At the r²SCAN level, monoclinic WAlO4 (C2/m, #12) shows an atomic volume of 9.9 Å³ per atom. In experiments on it, the volume is 9.78 Å³/atom (diffraction).

At the r²SCANh level, tetragonal Al8In23TiP32 (P-42m, #111) shows an atomic volume of 24.1 Å³ per atom.

According to r²SCAN, B19′ CuZr has an atomic volume of 17.4 Å³ per atom.

According to PBEsol, ZrCu4Ag (F-43m) has an atomic volume of 13.6 Å³ per atom.

At the HSE06 level, monoclinic W8Cu4BiY3O32 (C2, #5) shows an atomic volume of 12.6 Å³ per atom.

According to r²SCAN, trigonal Zn35CuO36 (P3m1, #156) has an atomic volume of 11.8 Å³ per atom.

At the r²SCAN level, monoclinic Pd15RhB8 (Cm, #8) shows an atomic volume of 12.6 Å³ per atom.

According to r²SCAN, monoclinic Au3BaSi2 (C2/m, #12) has an atomic volume of 22.5 Å³ per atom.

According to vdW-DF-cx, ZrSe3 (P21/m) has an atomic volume of 23.3 Å³ per atom. Experiment gives it a volume of 23.89 Å³/atom (diffraction).

According to r²SCAN+rVV10, monoclinic Zr3Rb2Te6 (C2/m, #12) has an atomic volume of 34.6 Å³ per atom.

At the r²SCAN+rVV10 level, monoclinic CdCu2GeTe2Se2 (C2, #5) shows an atomic volume of 25.4 Å³ per atom.

According to r²SCAN, tetragonal Ir8Ru (I4/mmm, #139) has an atomic volume of 14.1 Å³ per atom.

At the r²SCAN+rVV10 level, tetragonal TaHfSe (P4/nmm, #129) shows an atomic volume of 19.9 Å³ per atom.

At the r²SCAN+rVV10 level, InSbSe (C2/m) shows an atomic volume of 28.2 Å³ per atom.

At the r²SCAN level, Ca2Ir2Si (C2/c) shows an atomic volume of 20.2 Å³ per atom. In the lab, Ca2Ir2Si (C2/c) shows a volume of 20.21 Å³/atom (diffraction).

At the r²SCAN level, tetragonal SnIn2Tm (P4/mmm, #123) shows an atomic volume of 24.4 Å³ per atom.

At the r²SCAN level, Sc6N5H (C2/m) shows an atomic volume of 11.5 Å³ per atom.

According to r²SCAN+rVV10, rhombohedral Zn3Rb2F8 (R-3m, #166) has an atomic volume of 16.0 Å³ per atom.

At the r²SCAN level, tetragonal Pb3Pd12Hf (P4/mmm, #123) shows an atomic volume of 16.6 Å³ per atom.

At the r²SCAN level, monoclinic ZnPtY2 (P21/m, #11) shows an atomic volume of 22.6 Å³ per atom.

At the r²SCAN+rVV10 level, monoclinic Cu2PSe3 (P21/c, #14) shows an atomic volume of 21.5 Å³ per atom.

At the r²SCAN level, orthorhombic ReTiB (Cmcm, #63) shows an atomic volume of 11.7 Å³ per atom.

According to r²SCAN, tetragonal MgCN2 (magnesium cyanamide) (I-42d, #122) has an atomic volume of 13.8 Å³ per atom.

According to r²SCAN, Hf2CoAs (P21/m) has an atomic volume of 17.1 Å³ per atom.

At the r²SCAN+U level, monoclinic W16MgSr7O48 (C2/m, #12) shows an atomic volume of 13.8 Å³ per atom.

According to r²SCAN+rVV10, orthorhombic Au2SrSiSe4 (I222, #23) has an atomic volume of 26.0 Å³ per atom.

At the r²SCAN+rVV10 level, CuRh2Se4 (Fd-3m) shows an atomic volume of 19.3 Å³ per atom.

At the r²SCAN+rVV10 level, G-type lanthanum disilicate shows an atomic volume of 14.1 Å³ per atom. When La2Si2O7 (P-1) is measured, the volume is 13.17 Å³/atom (diffraction).

According to B3LYP, Zn16Ga8AsO16N7 (Pm) has an atomic volume of 12.5 Å³ per atom.

At the r²SCAN+rVV10 level, cubic Zn3Cd12SiSe16 (I-43m, #217) shows an atomic volume of 27.2 Å³ per atom.

According to r²SCAN, cubic Al3Sc2Gd3O12 (Ia-3d, #230) has an atomic volume of 12.0 Å³ per atom.

At the r²SCAN level, trigonal BiLi5 (P-3m1, #164) shows an atomic volume of 18.8 Å³ per atom.